DFT results

Formula, Space group, Case, measured, Functional, Remark, Result
intermetallic MoPt2, "Immm, orthorhombic", -1% biaxial strain in the (010) plane, -, hybrid DFT (HSE06), -, DOS within ~0.2 eV of EF 0.479 states/eV per atom; average electron speed at the Fermi level 6.653 10⁵ m/s; energy relative to the unstrained structure 4.087 meV atom⁻¹; mean in-plane stress σ∥ (positive = tensile) -4.664 GPa
intermetallic Sc5Co, "C2/m, monoclinic", "+1% biaxial strain in the (001) plane, other dimensions held", -, DFT (PBEsol), -, DOS within ~0.2 eV of EF 1.319 states/eV per atom; energy relative to the unstrained structure 1.889 meV atom⁻¹; mean in-plane stress σ∥ (positive = tensile) 1.617 GPa
intermetallic MnRu, "Pm-3m, cubic", -, -, HSE12, doubtful, DOS within ~0.2 eV of EF 0.351 states/eV per atom; spin polarisation in the vicinity of the Fermi level 35.09 %; largest single-site spin moment (m_max) 3.964 Bohr magnetons
La2Pt4InSn3, P-4m2, -, -, TASK, doubtful, DOS within ~0.2 eV of EF 0.433 states/eV per atom
Mn5Fe, Cm, +0.8% biaxial strain in the (100) plane, -, DFT (r2SCAN), -, DOS within ~0.2 eV of EF 1.185 states/eV per atom; energy relative to the unstrained structure 2.250 meV atom⁻¹; mean in-plane stress σ∥ (positive = tensile) 4.188 GPa
lead tin cadmium sulfide (Pb2Sn2CdS5), "R3m, rhombohedral", on the lattice of Pb2Sn2ZnS5, -, DFT (PBEsol), -, DOS within ~0.2 eV of EF 0.025 states/eV per atom
Hf2VSSe5, "Cm, monoclinic", -, -, optB88-vdW, -, DOS within ~0.2 eV of EF 0.491 states/eV per atom; spin polarisation in the vicinity of the Fermi level 80.57 %; largest single-site spin moment (m_max) 1.229 Bohr magnetons
rutile-type ruthenia, -, "+1% biaxial strain in the (110) plane, other dimensions held", -, SCAN, -, DOS within ~0.2 eV of EF 0.492 states/eV per atom
sodium hafnium chloride (NaHf2Cl6), "P-31m, trigonal", -, -, DFT-LDA, -, DOS within ~0.2 eV of EF 0.773 states/eV per atom
indium silver antimonide (In2AgSb), "Amm2, orthorhombic", on the lattice of In2AuSb, -, HSE12s, doubtful, DOS within ~0.2 eV of EF 0.282 states/eV per atom
magnesium zirconium nitride (MgZr4N5), "Immm, orthorhombic", "+3% biaxial strain in the (001) plane, other dimensions held", -, vdW-DF-C09, -, DOS within ~0.2 eV of EF 0.266 states/eV per atom
intermetallic PtPd5, "P-62m, hexagonal", -, -, DFT (PBEsol), -, DOS within ~0.2 eV of EF 2.228 states/eV per atom
scandium indium selenide (ScIn2Se4), "R-3m, rhombohedral", -, -, MGGAC, -, DOS within ~0.2 eV of EF 0.499 states/eV per atom
AlY2BN4, "P-6m2, hexagonal", on the lattice of In2AlBN4, -, vdW-DF3-opt1, -, DOS within ~0.2 eV of EF 0.481 states/eV per atom
barium magnesium copper phosphide (BaMgCu2P2), "P-3m1, trigonal", +1.5% biaxial strain in the (10-10) plane, -, v2-sregTM, -, DOS within ~0.2 eV of EF 0.126 states/eV per atom
zirconium molybdenum carbide (Zr3MoC4), "I4/mmm, tetragonal", -, -, hybrid DFT (HSE06), -, DOS within ~0.2 eV of EF 0.284 states/eV per atom
nickel vanadium silicide (Ni4VSi3), "Cmm2, orthorhombic", -, -, DFT (r2SCAN), -, DOS within ~0.2 eV of EF 0.658 states/eV per atom
intermetallic MoW6Al, "R-3m, rhombohedral", -, -, hybrid DFT (HSE06), -, DOS within ~0.2 eV of EF 0.371 states/eV per atom; polycrystalline shear modulus in the Voigt-Reuss-Hill approximation 136.2 GPa; Young's modulus E in the Hill approximation 353.9 GPa; elastic modulus C11 490.0 GPa; elastic modulus C12 213.6 GPa; elastic modulus C13 180.9 GPa
Cu2Sb-type MnAlGe, P4/nmm, "-2.25% biaxial strain in the (001) plane, other dimensions held", "unstrained MnAlGe (Cu2Sb type, P4/nmm): ordered moment = 1.7 μB (for Mn, M(I) site)", DFT (r2SCAN), -, DOS within ~0.2 eV of EF 0.296 states/eV per atom; spin polarisation in the vicinity of the Fermi level 28.36 %; largest single-site spin moment (m_max) 2.202 Bohr magnetons
NiAs-type molybdenum mononitride, -, at 1.5 GPa, -, DFT (r2SCAN), -, DOS within ~0.2 eV of EF 0.457 states/eV per atom; average electron speed at the Fermi level 7.134 10⁵ m/s
intermetallic LiYbPb, "P-6m2, hexagonal", -, -, r²SCAN-L, -, DOS within ~0.2 eV of EF 0.356 states/eV per atom
intermetallic Ti3MoRu3Co, "P4mm, tetragonal", +2% biaxial strain in the (100) plane, -, DFT-LDA, -, DOS within ~0.2 eV of EF 0.722 states/eV per atom; spin polarisation in the vicinity of the Fermi level -14.38 %; largest single-site spin moment (m_max) 0.919 Bohr magnetons
intermetallic Co7Sn, "Fm-3m, cubic", +1.6% uniaxial strain along [110], -, DFT (PBEsol), -, DOS within ~0.2 eV of EF 1.325 states/eV per atom; spin polarisation in the vicinity of the Fermi level -67.86 %; largest single-site spin moment (m_max) 1.684 Bohr magnetons; MAE per atom (> 0 for easy axis) -0.004 meV atom⁻¹; magneto-crystalline anisotropy energy (MAE) per volume (positive values favour an easy axis) -0.052 MJ/m³; orbital magnetic moment of the most magnetic element 0.073 Bohr magnetons
TaCu3, Fm-3m, -, -, rSCAN, -, DOS within ~0.2 eV of EF 0.350 states/eV per atom; average electron speed at the Fermi level 4.804 10⁵ m/s
intermetallic LuMoFe, "Imma, orthorhombic", -, -, DFT (r2SCAN), -, DOS within ~0.2 eV of EF 0.837 states/eV per atom; spin polarisation in the vicinity of the Fermi level 9.84 %; largest single-site spin moment (m_max) 1.971 Bohr magnetons
AlB2-type CrB2, P6/mmm, -, "ordered moment = 0.5 μB (hexagonal C32 (AlB2-type), single crystal, for Cr, neutron scattering)", WC, -, DOS within ~0.2 eV of EF 0.865 states/eV per atom; average electron speed at the Fermi level 2.614 10⁵ m/s; spin polarisation in the vicinity of the Fermi level 54.37 %; largest single-site spin moment (m_max) 0.977 Bohr magnetons
intermetallic MnFe3Pd3Ni, "Pmm2, orthorhombic", -, -, DFT (PBEsol), -, DOS within ~0.2 eV of EF 0.693 states/eV per atom; spin polarisation in the vicinity of the Fermi level -54.10 %; largest single-site spin moment (m_max) 3.414 Bohr magnetons
FeAl (iron monoaluminide), "Pm-3m, cubic", +1% uniaxial strain along [110], unstrained FeAl (Pm-3m): ordered moment = 0 μB (for Fe), HISS, "doubtful: the cells may be in different spin or electronic states, so their differences needn't come from the stated change", DOS within ~0.2 eV of EF 0.490 states/eV per atom; spin polarisation in the vicinity of the Fermi level -51.66 %; largest single-site spin moment (m_max) 2.195 Bohr magnetons
TiZr2C2, Immm, +2% biaxial strain in the (001) plane, -, DFT-LDA, -, DOS within ~0.2 eV of EF 0.520 states/eV per atom
Al3SbAs2, "P-3m1, trigonal", -, -, hybrid DFT (HSE06), -, DOS within ~0.2 eV of EF 0.244 states/eV per atom
Ti2TaCo, I4/mmm, -, -, DFT (r2SCAN), -, DOS within ~0.2 eV of EF 0.856 states/eV per atom
rubidium silver nickel fluoride (Rb2AgNiF6), "Fm-3m, cubic", -, -, BLYP, -, DOS within ~0.2 eV of EF 0.162 states/eV per atom; spin polarisation in the vicinity of the Fermi level 99.41 %; largest single-site spin moment (m_max) 1.086 Bohr magnetons